Computed values

Within PBEsol, La4AgPdSn8 (Cm) is found to have an average volume per atom of 27 Å³ per atom.
Within MACE-MPA-0 (machine-learned potential), ZrHfSiO6 (I4mm) is found to have a lowest zone-center optical phonon frequency (negative if imaginary) of -297.0 cm^-1.
Within EV93, AlNiCoSi2 (Pm) is found to have a calculated VBM–CBM gap of 0.0 eV.
Within r²SCAN+D3(BJ), C5H5NSe3 (P-1) is found to have an average volume per atom of 13 Å³ per atom.
Ti4CoNi3Si4 (Pm) (-1.5% uniaxial strain along [010]) was studied in PBEsol, where its average volume per atom equals 13 Å³ per atom.
Al3CuSc2 (P3m1) was studied in HSE06, where its average volume per atom equals 18 Å³ per atom.
GaZnAgS3 (Cm) ((001) in-plane biaxial strain of +2%, no out-of-plane cell relaxation) was studied in PET-OMAD-S (machine-learned potential), where its E_strain equals 7.467 meV atom⁻¹ and its mean in-plane stress (negative in compression) equals 2.809 GPa.
Within r²SCAN, Rh8RuOs (P2/m) (ε_biax = -2% in the (100) plane) (remark: doubtful: the average over energy may be far from the value at the Fermi level itself, and can even change the other way) is found to have an electronic density of states near the Fermi level (within about 0.2 eV) of 1.097 states/eV per atom.
Within PET-MAD-S 1.6 (machine-learned potential), NbTaN2 (Imm2) (remark: without LO-TO splitting) is found to have an ω_max(Γ) of 571 cm^-1.
FeV (Imma) was studied in PBEsol, where its electronic density of states near the Fermi level (within about 0.2 eV) equals 1.168 states/eV per atom, its average v_F equals 2.524 10⁵ m/s, its spin polarisation near the Fermi level equals 27.95 % and its max. atomic spin moment m_s equals 1.048 Bohr magnetons. Experimentally, FeV (Pm-3m) has an ordered moment of 0.91 μB (for Fe, ordered alloy, average Fe moment).
NiCs2H5 (P4/mmm) was studied in HISS, where its maximum phonon frequency at Γ (simulation cell) equals 1851 cm^-1.
V5MgO12 (C2) (under uniaxial strain of -1% in the [100] direction) was studied in HSE06, where its max. atomic spin moment m_s equals 2.158 Bohr magnetons, its E_strain equals 0.391 meV atom⁻¹ and its applied uniaxial stress (σ > 0 for tension) equals -0.932 GPa.
TiHf2SiC4 (P3m1) (20% unlike-species pairs, P3m1 ordering) was studied in r²SCAN, where its average volume per atom equals 14 Å³ per atom.
CdS (P6_3mc) was studied in vdW-DF-C09, where its hole conductivity effective mass (directional harmonic mean) equals 0.305 m0. Measurements on CdS (phase not stated) find a hole mass of 0.8 m_e (weighted average).
Al4Co3Rh (P4/mmm) (under uniaxial strain of +2.25% in the [001] direction) was studied in PBEsol (remark: doubtful: the k-mesh, or the interpolation on it, may be too coarse), where its electronic density of states near the Fermi level (within about 0.2 eV) equals 0.525 states/eV per atom.
Co2ClI5 (Amm2) was studied in rev-vdW-DF2, where its calculated VBM–CBM gap equals 0.4 eV.
Within r²SCAN+rVV10, γ-GaSe (R3m) (at 3 GPa) is found to have an average volume per atom of 23 Å³ per atom. When GaSe (P63/mmc) at ambient pressure is measured, the volume is 24.13 Å³/atom (diffraction).
Within HSE06, Ga2Ti5ZrO2 (Amm2) is found to have an average volume per atom of 14 Å³ per atom.
MoReSnS6 (P3m1) was studied in PBEsol+SOC, where its electronic density of states near the Fermi level (within about 0.2 eV) equals 0.437 states/eV per atom, its max. atomic spin moment m_s equals 0.623 Bohr magnetons and its maximum absolute m_orb over all atomic sites equals 0.303 Bohr magnetons.
Lu2FeO4 (I4/mmm) was studied in rMS-RPBEl, where its max. atomic spin moment m_s equals 2.263 Bohr magnetons.
Al8PAs3Sb4 (C2) (+1.5% uniaxial strain along [010]) was studied in PBEsol, where its effective mass of electrons equals 0.33 m0.
Within SevenNet-0 (machine-learned potential), GaRu3Cr2 (P4/mmm) is found to have a shear modulus (VRH average) of 50.41 GPa, an E_Hill of 141.5 GPa, a c11 of 298.3 GPa, a c12 of 206.0 GPa, a c13 of 216.8 GPa and a c33 of 338.8 GPa.
NbS2 (R-3m) was studied in HSE06+D3(BJ), where its electronic density of states near the Fermi level (within about 0.2 eV) equals 0.463 states/eV per atom and its average v_F equals 5.554 10⁵ m/s.
Te2O2SeS (Pm) (ε_biax = +2% in the (001) plane) was studied in CAM-B3LYP, where its strong-absorption onset (α = 10 μm⁻¹) equals 5.362 eV, its optical reflectivity at a wavelength of 589 nm equals 18.90 %, its 589 nm refractive index equals 2.538, its Im(ñ) at 589 nm equals 0.000, its 193 nm refractive index equals 4.259 and its Im(ñ) at 193 nm equals 1.712.